DFT results

Q: What does DFT (r2SCAN) give for wurtzite-derived beryllium silicon nitride (+1.6% biaxial strain in the (001) plane)?
A: The mean atomic volume is 9 Å³/atom.
Measurements on unstrained BeSiN2 (Pna21) find a volume of 8.36 Å³/atom (diffraction).

Task: estimate the HSEsol result for Ge2 Si1 Sn1 (Pmm2, no. 25).
Answer: mean atomic volume 24 Å³/atom

Task: estimate the PET-OMat-S (machine-learned potential) result for Au1 Bi1 Rb2 (Cmcm, no. 63).
Answer: bulk elastic modulus 14 GPa

Q: What does DFT (r2SCAN) give for CsBrF2 (R-3m) (-1.5% biaxial strain in the (0001) plane) (remark: without LO-TO splitting)?
A: The maximum zone-center phonon frequency (no LO-TO splitting) is 447 cm⁻¹.

Task: estimate the GFN1-xTB (tight binding) result for Al4 As5 Ga1 (I-4, no. 82).
Answer: lowest ω_opt(Γ) (< 0 if imaginary) 79.86 cm⁻¹

Q: What does DFT (r2SCAN) give for Cu1 Ni2 Pd1 (P2/m, no. 10)?
A: The net spin moment is 0.4 μ_B/atom.

Task: estimate the DFT (PBEsol) result for stannite CZGS.
Answer: mean atomic volume 18 Å³/atom

Task: estimate the PET-MAD-S 1.6 (machine-learned potential) result for Ag4 Cd1 (Immm, no. 71) (on the lattice of Ag4Zn).
Answer: lowest ω_opt(Γ) (< 0 if imaginary) 61.94 cm⁻¹

Q: What does DFT (LDA) give for As1 In4 P1 Sb2 (R3m, no. 160) (at 2 GPa)?
A: The calculated VBM–CBM gap is 0.0 eV.

Task: estimate the DFT (PBEsol) result for Ag2 Al1 S4 Sb1 (I-4, no. 82) (remark: without LO-TO splitting).
Answer: maximum zone-center phonon frequency (no LO-TO splitting) 401 cm⁻¹

Q: What does hybrid DFT (HSE06) give for Mg3La3AlGa2Si3 (C2)?
A: The DOS near EF (about ±0.4 eV) is 0.304 states/eV per atom.

Task: estimate the PET-MAD-S 1.6 (machine-learned potential) result for O4 Pt1 Sr2 (Imma, no. 74).
Answer: lowest ω_opt(Γ) (< 0 if imaginary) 60.64 cm⁻¹

Q: What does DFT (r2SCAN) give for Cu1 Ru1 (Amm2, no. 38)?
A: The mean atomic volume is 13 Å³/atom.

Task: estimate the DFT (r2SCAN) result for Y3RuAl3Sn2 (P-62m).
Answer: mean atomic volume 22 Å³/atom

Q: What does PET-MAD-S 1.6 (machine-learned potential) give for Mg1 Pt1 Te1 (F-43m, no. 216) (remark: without LO-TO splitting)?
A: The maximum zone-center phonon frequency (no LO-TO splitting) is 216 cm⁻¹.

Q: What does PET-OMat-S (machine-learned potential) give for niobium diboride (NbB2) (P6_3/mmc, no. 194)?
A: The mean atomic volume is 10 Å³/atom.